La2Zr2O7 (Fd-3m): calculated and measured properties

Longitudinal speed of sound. Calculations give 6.93 km/s with r²SCAN and 6.93 km/s with r2SCAN, from the elastic constants. Measurements give 6.371 km/s (polycrystal, 98.75% dense, ultrasonic reflection).

Poisson's ratio. Calculations give 0.278 with r2SCAN+rVV10, 0.271 with vdW-DF2, 0.272 with revPBE, 0.276 with r²SCAN, 0.274 with LAK, 0.273 with PBE0, 0.275 with revPBE+D3, 0.273 with HSE06, 0.275 with PBE, 0.277 with vdW-DF3-opt2, 0.276 with MS2, 0.279 with PBEsol, 0.273 with r2SCAN0 and 0.275 with HSE06+D3. In the lab it is 0.28 and 0.268 (pyrochlore, 298 K, ultrasonic pulse-echo).

Formation energy. Calculations give -3.561 eV/atom with SevenNet-0+D3(BJ) (machine-learned potential), -3.643 eV/atom with MACE-MPA-0 (machine-learned potential), -3.837 eV/atom with r2SCANh, -3.84 eV/atom with LDA, -3.569 eV/atom with PBEsol, -3.681 eV/atom with PBE0, -3.541 eV/atom with BEEF-vdW, -3.854 eV/atom with r2SCAN+D4, -3.801 eV/atom with r²SCAN, -3.652 eV/atom with HSE06, -3.834 eV/atom with r2SCAN+D3, -3.469 eV/atom with revPBE+D3, -3.495 eV/atom with PBE and -3.336 eV/atom with revPBE. In the lab it is -4102 kJ/mol, or -3.865 eV/atom (formation enthalpy, powder, 298 K, high-temperature oxide melt drop solution calorimetry).

Mean speed of sound. Calculations give 4.29 km/s with r²SCAN. In the lab it is 4.126 km/s (polycrystal, 98.75% dense, ultrasonic reflection).